When a two-dimensional (2D) nanosheet of BN (space group P-6m2) (3 layers) is calculated with LDA, the E_vac − E_VBM is 6.05 eV. We ran r2SCAN on the (110) face of argutite (GeO2) (15.7 Å film) and found that its E_vac − E_VBM is 8.15 eV. When the neutral S_Mo defect in a sheet of MoW2S6 (36-atom cell) is calculated with r2SCAN, the E_vac − E_VBM is 5.47 eV. We ran PBE+D3(BJ) on a two-dimensional (2D) nanosheet of HfSSe (space group P3m1) (3 layers) and found that its E_vac − E_VBM is 5.67 eV. When TiC(0001) surface (space group P6_3/mmc) (8.6 Å film) is calculated with rVV10, the E_vac − E_VBM is 4.71 eV. When InGaAsSb(11-20) surface (space group R3m) (4.4 Å film) is calculated with PBE, the E_vac − E_VBM is 5.03 eV. We ran PBE0@PBE on wurtzite GaAs(10-10) surface (space group P6_3mc) (14.0 Å film) and found that its E_vac − E_VBM is 5.60 eV. As measured, GaAs (phase not stated) has an ionisation energy of 5.47 eV (photothreshold). When Ga3Al2AsSb4(010) surface (space group Cm) (4.3 Å film) is calculated with SCAN, the E_vac − E_VBM is 5.15 eV. When a two-dimensional (2D) nanosheet of WSeTe (space group P6_3mc) (1 layer) is calculated with LDA (remark: doubtful), the E_vac − E_VBM is 4.71 eV. We ran r2SCAN on monoclinic Cu2SnS3(010) surface (5.7 Å film) and found that its E_vac − E_VBM is 5.03 eV. In experiments on Cu2SnS3 (Cc), the ionisation energy is 5.18 eV (powder, photoemission yield spectroscopy). We ran LDA on a two-dimensional (2D) nanosheet of WMoO6 (space group Pm) (2 layers) (remark: doubtful) and found that its E_vac − E_VBM is 9.00 eV. When HfVO4(100) surface (space group Cmmm) (6.5 Å film) is calculated with PBEsol, the E_vac − E_VBM is 6.09 eV. We ran r2SCAN+rVV10 on a two-dimensional (2D) nanosheet of HfPtS4 and found that its E_vac − E_VBM is 6.43 eV. We ran HSE03 on tetragonal scheelite BiVO4(001) surface (5.8 Å film) and found that its E_vac − E_VBM is 8.02 eV. We ran HSE06 on a two-dimensional (2D) nanosheet of bulk Janus 3R-MoSSe (4 layers) (remark: doubtful: the step to a band edge, which was taken from another method's bands, may not hold here) and found that its E_vac − E_VBM is 6.21 eV. When a slab model of the (11-20) surface of Al4C2Si (about 7 Å thick (on the ordered crystal's own axes), with Ge for the outermost Si) is calculated with PBE, the E_vac − E_VBM is 4.17 eV. We ran PBEsol on the (11-20) surface of ZnGeN2 (space group R3m) (8.1 Å film) and found that its E_vac − E_VBM is 5.56 eV. When InAlO3(100) surface (space group C2/m) (6.4 Å film) is calculated with PBE, the E_vac − E_VBM is 6.70 eV. When a two-dimensional (2D) nanosheet of Si2AsP (space group Cm) (2 layers) is calculated with vdW-DF-cx (remark: doubtful), the E_vac − E_VBM is 5.31 eV. When the (100) surface of LaSH (space group P4/nmm) (16.3 Å film) is calculated with HSE06@PBE, the E_vac − E_VBM is 4.15 eV. When the (110) surface of CsCl-type CsI (space group Pm-3m) (12.7 Å film) is calculated with rSCAN, the E_vac − E_VBM is 5.21 eV. In the lab, CsI (Pm-3m) shows an ionisation energy of 6.45 eV (photoelectric threshold). When a two-dimensional (2D) nanosheet of PbBi2Te4 (space group R3m) (1 layer) is calculated with HSE06 (remark: doubtful: the step to a band edge, which was taken from another method's bands, may not hold here), the E_vac − E_VBM is 5.72 eV. When the (11-20) surface of SnGe2SSe2 (space group P3m1) (7.9 Å film) is calculated with r2SCAN+rVV10, the E_vac − E_VBM is 4.94 eV. We ran LDA on the (001) face of karrooite (MgTi2O5) (15.2 Å film) and found that its E_vac − E_VBM is 6.43 eV.